First-principles data

We ran HISS on tetragonal CHN (at a pressure of 2 GPa) and found that its calculated smallest direct gap is 8.937 eV.
We ran HSE06 on PbMgSe2 (C2/m) and found that its calculated smallest direct gap is 2.048 eV.
We ran HSE06 on chalcopyrite CuBSe2 (I-42d) (ε_biax = -4.5% in the (001) plane) and found that its calculated smallest direct gap is 2.837 eV, its median energy of the optical transitions is 6.346 eV, its energy relative to the unstrained cell is 33.40 meV/atom and its mean in-plane stress, positive in tension is -7.347 GPa.
We ran LDA on CsCl-type SrSe (Pm-3m) and found that its calculated smallest direct gap is 0.985 eV. In experiments on SrSe (phase not stated), the smallest direct gap is 4.47 eV (2 K, at X).
When Sr2GeO2Te2 (C2/m) (at a pressure of 6 GPa) is calculated with MGGAC, the calculated smallest direct gap is 1.517 eV.
When CsSe3 (P-1) is calculated with LDA, the calculated smallest direct gap is 0.984 eV.
We ran HSE06 on Au2InAsSe4 (I-4) (using the Au2GaAsSe4 cell parameters) and found that its calculated smallest direct gap is 1.184 eV.
When hexagonal delafossite ScCuO2 (uniaxial [0001] strain of +1.5%) is calculated with M06-2X (remark: doubtful: the step to a band edge, which was taken from another method's bands, may not hold here), the calculated smallest direct gap is 7.083 eV. When unstrained ScCuO2 (3-layer polytype, R-3m) is measured, the optical gap is 3.88 eV (powder, UV-vis absorption spectra).
When Sr2ZrSnO6 (P4/mmm) is calculated with DD-PBE0, the calculated smallest direct gap is 5.304 eV and the median energy of the optical transitions is 11.02 eV.
We ran r2SCANh+SOC on SiS2 (P21/c) (on the lattice of GeS2) and found that its calculated smallest direct gap is 3.878 eV.
We ran HSE12 on β-acetonitrile (C2H3N) (Cmc21) (at 1 GPa) and found that its calculated smallest direct gap is 8.703 eV and its hole mass (harmonic mean over directions) is 1.677 m_e.
When CsCl-type CsBr (Pm-3m) is calculated with GLLB-SC, the calculated smallest direct gap is 8.140 eV. Experimentally, it has a band gap of 7.3 eV.
We ran HSE06@PBE on RbGaHf2O6 (P4/mmm) (at a pressure of 10 GPa) and found that its calculated smallest direct gap is 3.417 eV.
We ran GW (G₀W₀@PBE) on beta-InSe (P6_3/mmc) (ε_biax = +1% in the (0001) plane) and found that its calculated smallest direct gap is 0.857 eV. In experiments on unstrained InSe (P63/mmc), the band gap is 1.34 eV (12 K, photoluminescence).
When CaInAlSe4 (I-4) (ε_biax = +2% in the (100) plane) is calculated with B3PW91, the calculated smallest direct gap is 3.603 eV.
We ran HSE06 on KZnAs (P6_3/mmc) (using the RbZnAs cell parameters) and found that its calculated smallest direct gap is 0.801 eV and its hole mass (harmonic mean over directions) is 0.140 m_e.
When beta-WO3 (Pbcn) (ε_biax = -2% in the (001) plane) is calculated with HSEsol, the calculated smallest direct gap is 2.671 eV. In the lab, unstrained WO3 (P21/c) shows a smallest direct gap of 3.5 eV (direct optical gap, photoelectrochemical).
We ran HSE06 on ScB4N5 (Imm2) and found that its calculated smallest direct gap is 1.166 eV and its median energy of the optical transitions is 9.389 eV.
When LaAl4ScO9 (Cm) is calculated with PBEsol, the calculated smallest direct gap is 2.135 eV.
When RbLi2BrCl2 (Immm) is calculated with HSE06, the calculated smallest direct gap is 6.124 eV.
When Ba2Ca2AsBiS (I4mm) is calculated with vdW-DF, the calculated smallest direct gap is 0.846 eV.
We ran AM05 on SrMg2O3 (Immm) and found that its calculated smallest direct gap is 3.365 eV.
When MgSn2O3 (C2/m) (under biaxial strain of -3% in the (001) plane, other dimensions fixed) is calculated with r2SCAN+rVV10, the calculated smallest direct gap is 2.034 eV.
When Zr2GeSiO8 (I-4) is calculated with r²SCAN, the calculated smallest direct gap is 4.818 eV.